Simulation summary

1. orthorhombic zirconium vanadium nickel silicide (ZrVNiSi3) (Amm2, #38): DFT (PBEsol) (remark: without LO-TO splitting) top zone-centre optical mode 406 cm⁻¹
2. rhombohedral ZnCs4AsP (R3m, #160): DFT (PBEsol) longitudinal sound speed in the polycrystalline material 2.383 km/s, polycrystalline transverse sound velocity 1.271 km/s, Debye temperature from elastic constants 121.3 K
3. tetragonal intermetallic ZrCoGa5 (P4/mmm, #123): r2SCAN meta-GGA DOS within ~0.2 eV of EF 0.344 states/eV per atom
4. tetragonal copper zirconium germanide (CuZrGe) (I4/mmm, #139): DFT (PBEsol) polycrystalline transverse sound velocity 3.329 km/s, Debye temperature from elastic constants 437.2 K
5. WRu2Ge (P4/mmm): DFT (PBEsol) incompressibility 287 GPa
6. rhombohedral Ga5PAsSb3 (R3m, #160), on the lattice of Al5PAsSb3: DFT (PBEsol) lowest optical-branch frequency at the BZ center (negative for an imaginary mode) 34.93 cm⁻¹
7. orthorhombic intermetallic Mo3Ag (Cmmm, #65): vdW-DF3-opt1 DOS within ~0.2 eV of EF 0.654 states/eV per atom, average band velocity magnitude at EF 5.966 10⁵ m/s
8. orthorhombic indium gallium telluride (InGaTe3) (Cmc21, #36), +3% uniaxial strain along [100]: r²SCAN+D3(BJ) E_strain 4.976 meV per atom, σ_uniaxial (tensile > 0) 1.601 GPa
9. rhombohedral tin zirconium iodide (SnZrI6) (R-3, #148): GW (G₀W₀@r²SCAN) calculated electronic band gap 2.1 eV
10. orthorhombic SiC (Cmmm, #65), at 9 GPa: r²SCAN+D3(BJ) volume per atom 13 A^3/atom; vs expt.: SiC (R3m) at ambient pressure: volume 10.36 Å³/atom (diffraction)
11. monoclinic calcium hafnium zirconium antimonide (Ca3Hf2ZrSb6) (Cm, #8): PET-MAD-S 1.6 (machine-learned potential) incompressibility 57 GPa
12. β-TiAl2O5 (Cmcm, #63): HSE06 hybrid DFT calculated electronic band gap 4.8 eV
13. monoclinic AlIn3P2Sb2 (Pm, #6): DFT (PBEsol) calculated electronic band gap 0.0 eV
14. BSe (R-3m): r²SCAN+D3(BJ) volume per atom 16 A^3/atom
15. trigonal scandium gold sulfide (ScAuS2) (P3m1, #156): r²SCANh calculated direct gap Eg,dir 2.224 eV
16. rhombohedral calcium rhenium fluoride (CaReF6) (R-3, #148), +2% biaxial strain in the (11-20) plane: DFT (PBEsol) volume per atom 19 A^3/atom